Simulation summary

compound & symmetry & system & method & remark & result & measured \\
\hline
trigonal BaGaPO & P3m1, No. 156 & - & PET-MAD-S 1.6 (machine-learned potential) & - & average volume per atom 22 Å^3/atom & - \\
rhombohedral RbNCO & R3m, No. 160 & - & DFT (PBEsol) & - & average volume per atom 23 Å^3/atom & - \\
GaIn2SbTe6 & Pm & - & hybrid DFT (HSE06) & - & calculated band-gap energy 0.0 eV & - \\
rhombohedral Sc$_2$ZnSnO$_6$ & R3, No. 146 & under uniaxial strain of -2% in the [0001] direction & DFT (r2SCAN) & without LO-TO splitting & ω$_{max}$(Γ) 654 cm⁻¹ & - \\
hexagonal NaAcSbH & P$\bar{6}$m2, No. 187 & under uniaxial strain of +1% in the [0001] direction & rVV10 & without LO-TO splitting & ω$_{max}$(Γ) 784 cm⁻¹ & - \\
ZrGe2O6 & Cm & - & DFT (PBEsol) & - & θ$_D$^el 592.5 K & - \\
tetragonal Ti$_2$PdCu & P4/mmm, No. 123 & cell parameters taken from Sc$_2$PdCu & DFT (r2SCAN) & - & electronic DOS in a window of about ±0.2 eV centered on the Fermi energy 1.037 states/eV per atom; average band velocity magnitude at E$_F$ 2.961 10⁵ m/s; spin polarisation near the Fermi level 25.10 %; maximum local spin moment 0.830 μ_B & - \\
cubic Ni$_8$N & Fm$\bar{3}$m, No. 225 & - & LDA (VWN) & - & total magnetic moment per atom 0.2 Bohr magnetons per atom & - \\
rhombohedral MgCdSeTe & R3m, No. 160 & - & DFT (PBEsol) & doubtful & static dielectric constant 9 & - \\
tetragonal PdAuAgIn & I$\bar{4}$m2, No. 119 & -3.6% equibiaxial strain in (100), other strain components zero & hybrid DFT (HSE06) & without LO-TO splitting & ω$_{max}$(Γ) 195 cm⁻¹ & - \\
chalcopyrite-type ZnSnSb$_2$ & - & under uniaxial strain of -3% in the [110] direction & DFT (r2SCAN) & - & length of lattice vector a 6.220 Å; c lattice constant 12.85 Å; calculated density 5.717 g cm⁻³; nearest-neighbor distance averaged over all atoms 2.669 Å; d$_{min}$(Sb–first shell) 2.621 Å; longest Sb–neighbour distance in the first coordination sphere 2.833 Å & unstrained ZnSnSb2 (I-42d): a = 6.284, c = 12.556 Å (295 K, powder XRD); unstrained ZnSnSb2 (chalcopyrite, I-42d): density 5.752 g/cm³ (X-ray) \\
monoclinic Co$_2$AgAl$_2$ & C2/m, No. 12 & - & HSEsol & doubtful & average volume per atom 14 Å^3/atom & - \\
Na3Sr3AsSb2 & P-62m & at 4.5 GPa & DFT (PBEsol) & doubtful & mean clamped-ion dielectric constant 9.347; static refractive index n(0) averaged over directions 3.057 & - \\
orthorhombic In$_2$Ga$_4$AlP$_7$ & Imm2, No. 44 & - & optB88-vdW & doubtful: it includes the strain energy of another functional's geometry & E$_{form}$ -0.4 eV/atom & - \\
tetragonal BaMoO$_4$ & I4$_1$/amd, No. 141 & - & DFT (PBEsol) & without LO-TO splitting & ω$_{max}$(Γ) 905 cm⁻¹ & BaMoO4 (I41/a): highest zone-centre phonon 892 cm⁻¹ (spontaneous Raman) \\
Ba4Y3BiO10 & P1 & - & optB86b-vdW & doubtful: it includes the strain energy of another functional's geometry & E$_{form}$ -2.9 eV/atom & - \\
β-Nb$_2$C & P$\bar{3}$1m, No. 162 & - & hybrid DFT (HSE06) & - & E$_{form}$ -0.7 eV/atom & Nb2C (phase not stated): formation enthalpy -186.3 kJ/mol (298 K) \\
KIrS2 & R3m & +3% uniaxial strain along [0001] & MS0 & - & average volume per atom 21 Å^3/atom & - \\
orthorhombic BaSrAl$_4$S$_4$Se$_4$ & C222, No. 21 & - & HSE12s & - & bulk modulus 34 GPa & - \\
hexagonal LaPt$_2$Zn$_3$ & P6/mmm, No. 191 & - & PET-MAD-S 1.6 (machine-learned potential) & - & average volume per atom 18 Å^3/atom & - \\
Al$_{3}$GaInN$_{5}$ & R3m & - & hybrid DFT (HSE06) & - & calculated band-gap energy 2.3 eV & - \\
rhombohedral Ni$_2$PtAg$_3$Bi$_6$ & R$\bar{3}$, No. 148 & - & r2SCAN+SOC & - & average volume per atom 23 Å^3/atom & - \\
triclinic Na$_2$LiInBr$_2$Cl$_4$ & P1, No. 1 & under uniaxial strain of -1.6% in the [100] direction & DFT (PBEsol) & without LO-TO splitting & ω$_{max}$(Γ) 277 cm⁻¹ & - \\
hexagonal CrRh$_2$ & P6$_3$/mmc, No. 194 & ε$_{biax}$ = +2% in the (11$\bar{2}$0) plane & DFT (PBEsol) & - & calculated band-gap energy 0.0 eV & - \\